{"compound": "LiPtIn2", "space_group": "Fm-3m, cubic", "system": "neutral Li vacancy defect (VLi), 32-atom cell, from the pure elements", "method": "PBE", "formation energy [eV]": 0.32}
{"compound": "Zr2N2O", "space_group": "P21/m, monoclinic", "system": "neutral O vacancy defect (VO), 40-atom cell, from the pure elements", "method": "PBE", "remark": "doubtful", "formation energy [eV]": 4.10}
{"compound": "Ga3PAs2", "space_group": "P63mc, hexagonal", "system": "(10-10) face, 10.2 Å film", "method": "PBE", "calculated band gap [eV]": 1.03}
{"compound": "MgSn2Br6", "space_group": "P-31m, trigonal", "system": "neutral Br vacancy defect (VBr), 27-atom cell", "method": "PBEsol", "net spin moment of the cell [μB]": 0.998, "largest spin moment on one atom [μB]": 0.192}
{"compound": "Fe8PbSbAs2", "space_group": "I4mm", "method": "PBEsol", "volume [Å³/atom]": 14.2}
{"compound": "CoSbO4", "space_group": "Imma", "system": "(110) surface, 8.4 Å film", "method": "PBE+rVV10L", "remark": "doubtful: it includes the strain energy of another functional's geometry", "surface energy [J/m2]": 1.12}
{"compound": "GeSiO4", "space_group": "Cmmm", "system": "neutral Si vacancy, 48-atom cell, from the pure elements", "method": "PBEsol", "formation energy [eV]": 14.49}
{"compound": "NbSiC2", "space_group": "P3m1, trigonal", "system": "neutral Si vacancy defect (VSi) (site 2 of 2), 32-atom cell, from the pure elements", "method": "PET-OMat-S (machine-learned potential)", "formation energy [eV]": 5.40}
{"compound": "β-NaAlO2", "system": "(010) face, 7.1 Å film", "method": "SCAN", "electron affinity [eV]": 2.51}
{"compound": "CuPt-ordered GaP0.5As0.5", "space_group": "R3m, rhombohedral", "system": "(11-20) face, 3.9 Å film", "method": "revPBE", "calculated smallest direct gap [eV]": 1.925, "experiment": "GaP0.5As0.5 (alloy, F-43m): smallest direct gap = 2.04 eV (polycrystal, 1e+17 carriers per cm³, 300 K, electroreflectance)"}
{"compound": "Pt2AgCu3", "space_group": "Amm2, orthorhombic", "system": "(010) face, 3.7 Å film", "method": "r2SCAN", "remark": "doubtful", "density of states within about 0.2 eV of the Fermi level [states/eV per atom]": 0.527}
{"compound": "periclase (MgO)", "system": "(001) face, 12.6 Å film", "method": "r2SCAN", "mean distance to the nearest neighbour [Å]": 2.092, "distance between the film's outermost nuclei [Å]": 10.54, "shortest distance between two atoms [Å]": 2.081}
{"compound": "LaY2LuO6", "space_group": "Pm", "system": "neutral O vacancy (next to 2 La and 2 Y), 30-atom cell", "method": "HSE06+D3(BJ)", "calculated widest gap near the Fermi level [eV]": 3.599, "calculated gap between filled and empty levels [eV]": 1.442}
{"compound": "PbTiO3", "space_group": "R3m, rhombohedral", "method": "PBEsol", "volume [Å³/atom]": 12.3, "experiment": "PbTiO3 (P4mm): volume = 12.62 Å³/atom (298 K, diffraction)"}
{"compound": "B11 TiAg", "system": "Pd incorporated on the Ag sublattice (PdAg), 1 in 16", "method": "PET-OMat-S (machine-learned potential)", "substitution energy [eV]": -0.79}
{"compound": "diamond cubic Si", "space_group": "Fd-3m, cubic", "method": "LDA", "volume [Å³/atom]": 19.8, "experiment": "volume = 20.02 Å³/atom (298 K, diffraction)"}
{"compound": "ordered Mo0.5W0.5S2", "space_group": "C2/m, monoclinic", "method": "vdW-DF-C09", "remark": "doubtful: it includes the strain energy of another functional's geometry", "formation energy [eV/atom]": -1.14}
{"compound": "Cu2O", "space_group": "Pn-3m", "system": "neutral Cu vacancy, 24-atom cell", "method": "PBE", "mean outward shift of the defect site's first shell of neighbours [Å]": -0.081, "largest shift of a host atom [Å]": 0.081}
{"compound": "HT-LiCoO2", "system": "neutral interstitial H (H_i), 28-atom cell", "method": "PBEsol", "largest shift of a host atom [Å]": 0.278}
{"compound": "3R-MoS2", "space_group": "R3m, rhombohedral", "system": "atomically thin sheet, 2 layers", "method": "LDA", "calculated band gap [eV]": 1.14}
{"compound": "zinc-blende GaP", "system": "(110) face, 9.6 Å film", "method": "revPBE", "electron affinity [eV]": 4.16, "experiment": "electron affinity = 3.45 eV (single crystal, (110) face, cleaved surface, approximate preliminary value, photoemission)"}
{"compound": "B4AlSb5", "space_group": "Cm", "system": "neutral B vacancy (site 2 of 2), 30-atom cell", "method": "PBE", "mean outward shift of the defect site's first shell of neighbours [Å]": -0.099, "largest shift of a host atom [Å]": 0.236}
{"compound": "cubic BaCl2", "system": "(111) face, 8.4 Å film", "method": "PBEsol", "surface energy [J/m2]": 0.20}
{"compound": "PtZnSn2", "space_group": "P-3m1", "method": "PBE", "elastic Debye temperature [K]": 179.0}